Simulation summary

In4P3As (space group P3m1), +2.4% uniaxial strain along [0001], other dimensions held / hybrid DFT (HSE06) (remark: without LO-TO splitting) / ω_max(Γ): 324 cm-1
BaAl2SiSe6 (space group P1), -1.2% biaxial strain in the (010) plane / hybrid DFT (HSE06) / theoretical bandgap: 3.21 eV
Cu2Al2Te3Se (space group C2) / vdW-DF-cx (remark: doubtful: it includes the strain energy of another functional's geometry) / ΔH_f: -0.35 eV atom⁻¹
HfTe₂ (space group P6₃mc, No. 186) / HSE06+D3(BJ) / volume per atom: 28.7 Å³/atom
KLaSe₂ (space group P3̄m1, No. 164) / DFT (LDA) / m_e*: 0.84 mₑ
Hf₂Ti₃VN₆ (space group P3̄m1, No. 164) / r2SCAN+rVV10 / theoretical bandgap: 0.00 eV
BaGe2P2 (space group C2/m) / optB88-vdW / theoretical bandgap: 0.00 eV
Cr₃N₂ (space group R3̄m, No. 166) / r2SCAN+rVV10 / volume per atom: 8.7 Å³/atom
CsKNaP (space group P3̄m1, No. 164) / DFT-PBEsol (remark: doubtful: it relaxed to a cell whose proportions differ from the given one's by over 8%) / lowest zone-centre optic mode frequency (negative when imaginary): 40.63 cm-1
Cu₂NiCo (space group P4/mmm, No. 123) / DFT-PBEsol / ΔH_f: 0.16 eV atom⁻¹
wurtzite CdS, +1% uniaxial deformation along [0001] / hybrid DFT (HSE06) / theoretical bandgap: 2.18 eV; vs measured: unstrained CdS (P63mc): band gap = 2.42 eV (bulk)
K₂PtP₂ (space group Cmcm, No. 63) / SCAN (remark: doubtful) / hole conductivity effective mass (directional harmonic mean): 0.407 mₑ
BaIrNiGa (space group R3m, No. 160) / DFT-PBEsol (remark: without LO-TO splitting) / ω_max(Γ): 234 cm-1
cubic antiperovskite Ba₃SnO / DFT (LDA) / ΔH_f: -1.57 eV atom⁻¹
MgCd₃Te₃S (space group Cm, No. 8) / DFT-PBEsol / volume per atom: 31.2 Å³/atom
YAgZrS₄ (space group Imma, No. 74) / DFT-PBEsol / transverse wave speed c_T in a polycrystalline solid: 2.357 km s⁻¹ / Θ_D (elastic): 278.5 K
Cs₂SnCl₂I₂ (space group I4/mmm, No. 139) / DFT (LDA) (remark: doubtful) / static dielectric constant κ: 15.6
Zn2SeTe (space group P3m1) / HLE17 / hole conductivity effective mass (directional harmonic mean): 0.384 mₑ
LiRhF₄ (space group Cmmm, No. 65), -1.2% uniaxial deformation along [010] / DFT (r2SCAN) / elastic strain energy: 0.279 meV per atom / σ_uniaxial (tensile > 0): -0.688 GPa
ScGeIO₆ (space group P312, No. 149) / WC (remark: doubtful: it relaxed to a cell whose proportions differ from the given one's by over 8%) / ΔH_f: -1.58 eV atom⁻¹
FeCo₂In₄ (space group I4/mmm, No. 139) / HISS / magnetic moment: 0.93 Bohr magnetons per atom
Ti₂NbSn (space group Fm3̄m, No. 225) / DFT-PBEsol / near-Fermi-level density of states (DOS, window half-width ≈ 0.2 eV): 0.756 states/eV per atom / average band velocity magnitude at E_F: 3.332 10⁵ m/s / G_H: 42.76 GPa / modulus of elasticity (Hill average): 116.8 GPa / elastic stiffness constant C11: 185.9 GPa / elastic stiffness constant C12: 125.1 GPa
Ba₂TlVO₆ (space group Fm3̄m, No. 225) / DFT (LDA) / theoretical bandgap: 1.46 eV
ullmannite-type IrBiTe / DFT-PBEsol / G_H: 71.01 GPa / modulus of elasticity (Hill average): 179.3 GPa / elastic stiffness constant C11: 243.7 GPa / elastic stiffness constant C12: 66.79 GPa / elastic stiffness constant C44: 61.29 GPa
Mg6Al2N (space group Fm-3m) / WC / near-Fermi-level density of states (DOS, window half-width ≈ 0.2 eV): 0.445 states/eV per atom
SnTaAsO₆ (space group P312, No. 149) / hybrid DFT (HSE06) / theoretical bandgap: 2.65 eV
Sc₄ZrTiIn₆ (space group I4/mmm, No. 139) / DFT-PBEsol / ΔH_f: -0.43 eV atom⁻¹
LiScTe₂ (space group P3m1, No. 156) / PET-OMat-S (machine-learned potential) / lowest zone-centre optic mode frequency (negative when imaginary): 75.31 cm-1
B₃NP₂ (space group Imm2, No. 44) / DFT (r2SCAN) / volume per atom: 9.6 Å³/atom
Ta₂O₅ (space group Cmmm, No. 65) / SevenNet-l3i5 (machine-learned potential) / volume per atom: 14.2 Å³/atom; vs measured: Ta2O5 (Pmmm): volume = 12.73 Å³/atom (diffraction)
RuTaCN (space group Amm2, No. 38) / DFT (r2SCAN) / theoretical bandgap: 0.00 eV
CsLiZnO₂ (space group P3m1, No. 156) / DD-r2SCANH / theoretical minimum direct band gap: 4.387 eV